Computed values

PbH₃BrClF [Pnma], 1 GPa / HSE06+D3(BJ) / computed band gap: 4.01 eV
In2F3 [C2/m], +1.5% biaxial strain in the (001) plane / SevenNet-l3i5 (machine-learned potential) / volume: 19.8 Å³ per atom
C₆H₁₆ClN [P31c], 1 GPa / rVV10 / volume: 7.8 Å³ per atom [experiment: C6H16ClN (P31c) at ambient pressure: volume 8.60 Å³/atom (120 K, diffraction)]
Pd₂NiSi₄ [C2/m], ε = +1.6% along [100], all other strain components zero / DFT-PBEsol (remark: doubtful: it relaxed to a cell whose proportions differ from the given one's by over 8%) / density of states within about 0.2 eV of the Fermi level: 0.338 states/eV per atom / energy relative to the unstrained cell: 2.286 meV/atom / uniaxial stress, positive in tension: 3.024 GPa
W₂V₂S₅Te₃ [Pm], ε_biax = -2.25% in the (100) plane / r2SCAN+D3(BJ) / lattice constant a: 5.742 Å / lattice constant b: 3.213 Å / lattice constant c: 12.98 Å / density: 7.027 g/cm³ / mean distance to the nearest neighbour: 2.436 Å / shortest distance from V to its first shell of neighbours: 2.302 Å
orthorhombic perovskite sodium tantalate [Pnma] / MACE-MPA-0+D3(BJ) (machine-learned potential) / energy relative to the Fd-3m structure: -122.8 meV/atom
ThFe2Si2 [I4/mmm], -3.6% uniaxial strain along [100], other dimensions held / DFT-r2SCAN / density of states within about 0.2 eV of the Fermi level: 0.597 states/eV per atom / energy relative to the unstrained cell: 18.83 meV/atom / uniaxial stress, positive in tension: -10.93 GPa
Sc₄AgNi₂Li [R-3m] / DFT-r2SCAN / formation energy: -0.26 eV per atom
lithium hexachloroniobate (LiNbCl₆) [R-3] / SevenNet-l3i5 (machine-learned potential) / shear modulus (Hill average): 7.23 GPa / Young's modulus (Hill average): 17.35 GPa / elastic constant C11: 16.16 GPa / elastic constant C12: 1.91 GPa / elastic constant C13: 7.12 GPa / elastic constant C33: 28.85 GPa
Fe₃CoPt₄Ni₄ [Pmm2], shear strain of +5.4% between the [001] and [100] directions / DFT-PBEsol / density of states within about 0.4 eV of the Fermi level: 0.909 states/eV per atom / spin polarisation near the Fermi level: -50.22 % / largest spin moment on one atom: 2.981 μB / energy relative to the unstrained cell: 15.81 meV/atom / shear stress: 7.597 GPa
Ga₅InP₄Sb₂ [P3m1] / optB88-vdW / computed band gap: 0.00 eV
Mn₆Ga₂Al [C2/m] / DFT-PBEsol (remark: doubtful) / volume: 11.6 Å³ per atom
NbMoSi [Pnma] / DFT-PBEsol / volume: 15.2 Å³ per atom
WPd₅Te [P4/mmm] / TM / density of states within about 0.4 eV of the Fermi level: 0.842 states/eV per atom
In₂SnI₆ [R3] / DFT-r2SCAN (remark: doubtful: it includes the strain energy of another functional's geometry) / formation energy: -0.72 eV per atom
NbSeSH [R3m], -3% uniaxial strain along [11-20] / HSE06+BSE / refractive index at 589 nm with excitons: 3.760